| crystal | symmetry | case | measured | functional | cell volume per atom [Å³/atom] |
|---|---|---|---|---|---|
| ZnSiO3 | Amm2 | - | ZnSiO3 (C2/c): volume = 11.05 Å³/atom (diffraction) | r2SCAN | 13.0 |
| gamma-MoC | - | (0001)-plane biaxial strain: +1.5% | - | PBEsol | 10.4 |
| ZnGeP2 | Aem2 | - | ZnGeP2 (I-42d): volume = 20.05 Å³/atom (diffraction) | SevenNet-l3i5 (machine-learned potential) | 20.6 |
| AgOsTaO6 | P312 | (0001)-plane biaxial strain: +2% | - | PBEsol | 12.6 |
| AlMo5 | Cmmm | +1.5% biaxial strain in the (010) plane | - | HSEsol | 15.2 |
| SnO | Cmc21 | - | volume = 19.88 Å³/atom (diffraction) | rVV10 | 18.8 |
| Cr4SbP7 | P1 | - | - | MACE-MPA-0 (machine-learned potential) | 13.7 |
| MnCdSe2 | Cm | (001)-plane biaxial strain: +0.8% | - | r2SCAN | 27.3 |
| ordered Ba0.5Ca0.5Mn2As2 | Pm | (001)-plane biaxial strain: +1% | - | PBEsol | 19.1 |
| Pd4Pt2La2B | I4/mmm | (001)-plane biaxial strain: -2% | - | r2SCAN | 17.2 |
| Pt9Cr2Ti | P4/mmm | - | - | MACE-MPA-0 (machine-learned potential) | 15.2 |
| V2MgP2O10 | C2/m | +2% [010] uniaxial strain | - | HSE06 | 11.8 |
| Ba2YZrO6 | C2/m | +2.25% biaxial strain in the (010) plane | - | PBEsol | 15.9 |
| Co12Mo2WTa | P-6m2 | (0001)-plane biaxial strain: +1% | - | r2SCAN | 11.6 |
| AlIrNbLi | P42/mmc | - | - | PET-OMat-S (machine-learned potential) | 14.9 |
| B3AlNAs3 | P3m1 | - | - | PBEsol | 13.4 |
| V8O15 | P-1 | +0.75% [010] uniaxial strain | unstrained V8O15 (P-1): volume = 9.90 Å³/atom (diffraction) | SevenNet-l3i5 (machine-learned potential) | 10.6 |
| CoFe5MnGe | Cm | - | - | SevenNet-0 (machine-learned potential) | 11.6 |
| ordered W0.6Mo0.4N | Cm | (001)-plane biaxial strain: +1% | - | PET-OMat-S (machine-learned potential) | 10.4 |
| Ti2NbMo3 | R-3m | - | - | mBEEF | 16.9 |
| MoSr2O5 | I4mm | - | - | HSE06 | 17.2 |
| Ti2ZrGeO8 | Cm | pressurized to 2.5 GPa | - | rigid-ion Morse (force field) | 11.7 |
| Ba3SrMg2Si4O14 | Cm | +2% uniaxial strain along [010] | - | HSE06 | 15.0 |
| NaCaIrH6 | P4/nmm | +1.6% biaxial strain in the (001) plane | - | MS-B86bl | 11.4 |